crystal, symmetry, system, method, result, experimental value
Ni3InGeSi, #187, spin-orbit: if heavy, "phonons alone in r2SCAN, at 300 K", "phonon-limited resistivity at 300 K in r2SCAN, with any correction for spin-orbit coupling 14.80 μΩ cm; mean free path of electrons at 300 K in r2SCAN, with any correction for spin-orbit coupling 10.9 nm", -
ilmenite NiTiO3, -, start: r²SCAN, G0W0 from r2SCAN, band gap by G0W0 from r2SCAN 3.71 eV; least direct gap within one spin by G0W0 from r2SCAN 3.72 eV; splitting of the conduction edge between the spins by G0W0 from r2SCAN 0.00 eV; splitting of the valence edge between the spins by G0W0 from r2SCAN 0.00 eV, -
LiZr3N4, #139, -, DFT-PBEsol, phonon-limited resistivity at 300 K along the best direction 17.49 μΩ cm; ratio of the highest to the lowest resistivity by direction 1.58; phonon-limited resistivity at 77 K by Ziman's formula 1.21 μΩ cm; rise of the phonon-limited resistivity with temperature at 300 K 0.479 % per K; Drude lifetime of the electrons at 300 K 11.1 fs; plasma energy in PBEsol 4.71 eV, -
Cs2ZnAlAs2Br, #119, -, DFT-r2SCAN, shear modulus 18 GPa; Young's modulus 45 GPa, -
Au2TeI6, #15, -, DFT-HSE06, theoretical band gap 1.66 eV, -
Fe3GaGeTe3, #160, -, DFT-r2SCAN, bulk modulus 32 GPa, -
ScMg3B8, #191, -, DFT-r2SCAN, shear modulus 149 GPa; Young's modulus 344 GPa, -
LaNiAsO6, P-6c2, -, "r2SCAN, quasi-harmonic to first order", mean linear thermal expansion at 300 K by r2SCAN 4.3 10⁻⁶/K; mean linear thermal expansion from 300 to 1000 K by r2SCAN 5.7 10⁻⁶/K; mean Grüneisen parameter at 300 K by r2SCAN 0.84; thermal pressure coefficient at 300 K by r2SCAN 2.07 MPa/K, -
TlPb2LaSnSe4S, #160, "gap: HSE06, wavelength: 365, period: 100, width: 30, height: 100", "r2SCAN with the gap of HSE06, with independent particles", film's refractive index n at 365 nm 4.02; film's extinction coefficient k at 365 nm 2.55, -
α-Ga2O3, -, -, DFT-r2SCAN, shear modulus 104 GPa; Young's modulus 271 GPa, "Ga2O3 (C2/m): shear modulus = 79.9 GPa (single crystal, resonant ultrasound spectroscopy); Ga2O3 (R-3c): Young's modulus = 283.4 GPa (film, (0001) face, nanoindentation)"
Cs4Li3Fe2Cr3O16, #143, element: Fe, PBEsol+U+V (U and V by linear response), largest moment of an atom by PBEsol+U+V 3.54 μB, -
Mg3VO4, #221, -, r2SCAN+U, density 4.08 g/cm³; energy above competing phases 18 meV/atom, -